Computed values

Calculations on NiMgO₂ in I4₁/amd, no. 141 (biaxial ε_∥ = +2%, (001) plane) with HSE06 (remark: not the ground state; without LO-TO splitting) yield a maximum zone-center phonon frequency (no LO-TO splitting) of 537 cm^-1.

Calculations on MgO in P42/mnm with PET-MAD-S 1.6+D3(BJ) (machine-learned potential) yield a Tr(κ_L)/3 at 300 K of 77.11 W/(m K), a lattice thermal conductivity perpendicular to the c axis at 300 K of 68.88 W/(m K), a c-axis component of the lattice thermal conductivity tensor at 300 K of 93.57 W/(m K) and an isotopically pure lattice thermal conductivity κ_pure at 300 K, averaged over x, y and z of 84.05 W/(m K). Measurements on MgO (Fm-3m) find a thermal conductivity of 52 W/(m K) (300 K, handbook value), a thermal conductivity of 60 W/(m K) (295 K) and a thermal conductivity of 42 W/(m K) (298 K).

With r²SCAN, we obtain for InNaO₂ in P6₃/mmc, no. 194 a static relative permittivity of 10.1.

Calculations on Sn₂Rh₂Sr in I4/mmm, no. 139 (at the lattice parameters of SrAg₂Sn₂) with TM yield a density of states within about 0.2 eV of the Fermi energy of 0.627 states/eV per atom.

With HSE06, we obtain for GaKTe₂ in I4/mcm, no. 140 a calculated lowest direct bandgap of 1.729 eV.

With r²SCAN, we obtain for BiCdBaF in P4/nmm, no. 129 (at the lattice parameters of BaMgBiF) a calculated lowest direct bandgap of 0.522 eV.

With revTPSS, we obtain for RuSnGe in F4̄3m, no. 216 a calculated energy gap of 0.00 eV.

With HSE06, we obtain for CaCo2O6 in P-31m (+1.5% uniaxial strain along [11-20]) (remark: doubtful: the cells may be in different spin or electronic states, so their differences needn't come from the stated change) a calculated energy gap of 0.00 eV.

Calculations on ReSTe in F4̄3m, no. 216 with PBEsol yield a minimum optical phonon frequency ω_min at the Γ point (imaginary modes negative) of 85.35 cm^-1.

With HSE06, we obtain for GaIn₂P₃ in I4̄m2, no. 119 (pressurized to 8 GPa) a calculated energy gap of 2.15 eV.

Calculations on WAl in P4/mmm with rMS-RPBEl yield a density of states within about 0.2 eV of the Fermi energy of 0.539 states/eV per atom and a Fermi velocity averaged over the Fermi surface of 7.759 10⁵ m/s.

Calculations on ZnCd₂S₂Te in Imm2, no. 44 with PBEsol yield a formation enthalpy of -0.55 eV atom⁻¹.

Calculations on TiTa2Mo in Fm-3m with r²SCAN yield a V/N of 17.0 Å3/atom.

With PBEsol, we obtain for In₃GaAs₂PSb in Cm, no. 8 a minimum optical phonon frequency ω_min at the Γ point (imaginary modes negative) of 46.50 cm^-1.

Calculations on In4SeS3 in Pm with SevenNet-0+D3(BJ) (machine-learned potential) yield a V/N of 27.2 Å3/atom.

With MACE-MPA-0 (machine-learned potential), we obtain for ZnCd₄SSe₄ in R3m, no. 160 an elastic tensor component C44 of 12.31 GPa, a ν_VRH of 0.351, a v_L (polycrystal) of 3.522 km s⁻¹, a transverse wave speed c_T in a polycrystalline solid of 1.686 km s⁻¹ and a θ_D^el of 185.7 K.

Calculations on CdMgLi₂N₂ in R3m, no. 160 (at the lattice parameters of Li₂MgZnN₂) with r²SCAN yield an average nearest-neighbor distance of 2.054 Å and a mean Cd-site bond distance (CN = 10) of 2.361 Å.

Calculations on YCu4Ga in Cmmm with LDA (VWN) yield a density of states within about 0.2 eV of the Fermi energy of 0.476 states/eV per atom.

Calculations on PbSnSSe in R3m (at 1.5 GPa) with CAM-B3LYP yield a V/N of 28.1 Å3/atom.

With PBEsol, we obtain for GaAu₂Sr in R3̄m, no. 166 a density of states within about 0.2 eV of the Fermi energy of 0.439 states/eV per atom, a Fermi velocity averaged over the Fermi surface of 8.253 10⁵ m/s, a G_Hill of 24.35 GPa, a Young's modulus E in the Hill approximation of 64.58 GPa, an elastic tensor component C11 of 119.2 GPa and an elastic tensor component C12 of 60.76 GPa.

Calculations on SnGe7 in I-42m with HSE06 (remark: doubtful: it includes the strain energy of another functional's geometry) yield a formation enthalpy of 0.03 eV atom⁻¹.

Calculations on W2SiP in P4mm with r2SCAN-L yield a V/N of 14.1 Å3/atom.

With r²SCAN, we obtain for InCu₃Au₂ in P6̄m2, no. 187 a formation enthalpy of 0.13 eV atom⁻¹.

With PBEsol, we obtain for ZrLaN₂ in R3̄m, no. 166 a θ_D^el of 550.8 K.

Calculations on BaSrF2 in R-3m with r2SCAN+SOC yield a density of states within about 0.2 eV of the Fermi energy of 0.246 states/eV per atom and a Fermi velocity averaged over the Fermi surface of 2.703 10⁵ m/s.

Calculations on Y2In3Ga3N8 in P3m1 with PBEsol (remark: without LO-TO splitting) yield a maximum zone-center phonon frequency (no LO-TO splitting) of 701 cm^-1.

With LDA, we obtain for Ag₂CuC₃N₃Se₃ in Cm, no. 8 a V/N of 21.7 Å3/atom.

With PET-MAD-S 1.6 (machine-learned potential), we obtain for PdBaAs₂ in Cmcm, no. 63 a V/N of 23.7 Å3/atom.

With MACE-MPA-0 (machine-learned potential), we obtain for ordered Ga₀.₈Al₀.₂Sb in Imm2, no. 44 (under +6.75% shear between [001] and [010]) a ΔE vs. the undeformed cell of 14.98 meV per atom and a shear stress of 2.360 GPa.

Calculations on Ca6SiGeO2 in Imm2 with r²SCAN yield a formation enthalpy of -1.69 eV atom⁻¹.

With PBEsol, we obtain for ZnNiSc₂ in P4/mmm, no. 123 a density of states within about 0.2 eV of the Fermi energy of 0.638 states/eV per atom.

With WC, we obtain for CsRbPb2F6 in Pm a formation enthalpy of -2.43 eV atom⁻¹.